Computed values

Task: estimate the DFT (r2SCAN) result for Sc2InAl2N5 (space group Immm) (+3% uniaxial strain along [100], other dimensions held).
Answer: mean distance to the nearest neighbour 2.151 Å, shortest distance from Sc to its first shell of neighbours 2.159 Å and longest distance from Sc to its first shell of neighbours 2.326 Å

Q: What does DFT (r2SCAN) give for In2AlAs3 (space group I-4m2) (-2% uniaxial strain along [110])?
A: The mean transverse strain is 0.705 %.

Task: estimate the DFT-PBEsol result for FeTi2S4 (space group C2/m).
Answer: volume 14.7 Å³/atom

Q: What does DFT-PBE give for NbTaC2 (space group Imm2)?
A: The volume is 11.6 Å³/atom.

Task: estimate the DFT-PBEsol result for GaInY2Se6 (space group P-6m2) (under 16 GPa pressure).
Answer: lattice constant a 4.174 Å, lattice constant c 14.96 Å, density 6.153 g/cm³, mean distance to the nearest neighbour 2.489 Å and mean distance from the Se site to its first shell of neighbours 2.547 Å

Q: What does DFT-PBE give for Sn3SiGe4 (space group P3m1)?
A: The density of states within about 0.2 eV of the Fermi level is 0.177 states/eV per atom.

Task: estimate the DFT-PBE result for GeSi5C6 (space group P3m1) (using the SnSi5C6 cell parameters).
Answer: hole mass (harmonic mean over directions) 0.578 m_e

Task: estimate the DFT-PBEsol result for WNbO5 (space group I4mm) (under 3 GPa pressure).
Answer: change in volume -2.114 %

Q: What does DFT (r2SCAN) give for FeRuTe2Se2 (space group P2/m) (+1.5% isotropic strain within the (100) plane) (remark: doubtful)?
A: The calculated band gap is 0.27 eV.

Q: What does PET-OMAD-S (machine-learned potential) give for Zr3Si3N8 (space group R3)?
A: The volume is 11.7 Å³/atom.

In the lab, unstrained InAgSe2 (chalcopyrite, I-42d) shows a band gap of 1.2 eV (direct).
Task: estimate the PBEsol+D3 result for InAgSe2 (space group R-3m) (uniaxial strain ∥ [1-100]: +2.4%).
Answer: calculated band gap 0.00 eV

Experiment gives MoSi2 (I4/mmm) a volume of 13.42 Å³/atom (diffraction).
Q: What does DFT (LDA) give for alpha-MoSi2 (space group I4/mmm)?
A: The volume is 13.1 Å³/atom.

Task: estimate the DFT (LDA) result for Ta2VC3 (space group P-6).
Answer: density of states within about 0.2 eV of the Fermi level 0.494 states/eV per atom

Q: What does HSE06@PBE give for a two-dimensional structure of PbPS3 (using the SnPS3 cell parameters)?
A: The electron affinity is 3.74 eV.

Task: estimate the DFT-PBE result for La2NiIn5Ga5 (space group I-4m2) (-1.6% biaxial strain in the (001) plane).
Answer: calculated band gap 0.00 eV

Q: What does GW (G0W0 from PBE) give for MgKSb (space group P4/nmm) (-4.5% isotropic strain within the (001) plane)?
A: The calculated smallest direct gap is 2.293 eV.

Q: What does RPBE give for a two-dimensional structure of TiSTe (isotropic in-plane strain of +2%)?
A: The energy relative to the unstrained cell is 4.083 meV/atom and the mean in-plane stress, positive in tension is 1.276 N/m.

Q: What does DFT-PBE give for GeSi3 (space group P-4m2) (+3% isotropic strain within the (100) plane)?
A: The energy relative to the unstrained cell is 21.45 meV/atom and the mean in-plane stress, positive in tension is 5.171 GPa.

Experiment gives NbAs (I41md) a band gap of 0 eV (a metal, no gap).
Task: estimate the HSE03 result for NbAs (space group I41md) (remark: doubtful: the step to a band edge, which was taken from another method's bands, may not hold here).
Answer: calculated band gap 0.00 eV

Q: What does DFT-PBE give for Al3Pt2 (space group P-3m1) (under 12 GPa pressure)?
A: The change in volume is -6.494 %.

Task: estimate the r²SCAN+rVV10 result for SnGeO3 (space group C2/m).
Answer: electron effective mass 0.33 m_e

Q: What does PET-MAD-S 1.6 (machine-learned potential) give for GaIn3P4 (space group Amm2)?
A: The volume is 24.3 Å³/atom.

Task: estimate the DFT-PBE result for face-centered cubic Ag (uniaxial strain ∥ [110]: +1.2%) (remark: doubtful: the differences between the cells may be largely numerical noise or rounding).
Answer: density of states within about 0.2 eV of the Fermi level 0.277 states/eV per atom and mean Fermi velocity 13.90 10⁵ m/s

Q: What does DFT (LDA) give for GeSi4C5 (space group I-4m2) (uniaxial strain ∥ [110]: +2.4%)?
A: The calculated smallest direct gap is 1.491 eV.

Q: What does DFT-PBEsol give for Y2BiP3 (space group P-6m2) (remark: doubtful)?
A: The density of states within about 0.2 eV of the Fermi level is 0.170 states/eV per atom.

Q: What does DFT-PBE give for PdCo2Ti (space group P4mm)?
A: The density is 8.495 g/cm³, the mean distance to the nearest neighbour is 2.531 Å, the lattice constant a is 2.764 Å, the lattice constant c is 6.963 Å and the mean distance from the Ti site to its 13 nearest neighbours is 2.750 Å.

Task: estimate the DFT-PBEsol result for AlGaCu2O4 (space group P-3m1) (-1% isotropic strain within the (0001) plane).
Answer: lattice constant a 2.882 Å, lattice constant c 11.41 Å, density 5.820 g/cm³, mean distance to the nearest neighbour 1.874 Å, shortest distance from Cu to its first shell of neighbours 1.849 Å and longest distance from Cu to its first shell of neighbours 1.854 Å

Task: estimate the DFT (LDA) result for SnSiO4 (space group Pmn21) (-0.75% isotropic strain within the (100) plane).
Answer: energy relative to the unstrained cell 1.465 meV/atom and mean in-plane stress, positive in tension -3.212 GPa

Q: What does DFT-PBEsol give for AlBaGeH (space group P3m1)?
A: The lowest optical phonon at the zone centre (negative if imaginary) is 111.0 cm⁻¹.

Q: What does DFT-PBE give for Sn8S2Se3Te3 (space group Pmm2)?
A: The volume is 29.8 Å³/atom.

Q: What does DFT (r2SCAN) give for a two-dimensional structure of CrGeTe3 (isotropic in-plane strain of +2.4%)?
A: The magnetic moment is 0.60 μB/atom.

Task: estimate the DFT-PBEsol result for ZrSi5C6 (space group P3m1).
Answer: hole mass (harmonic mean over directions) 0.274 m_e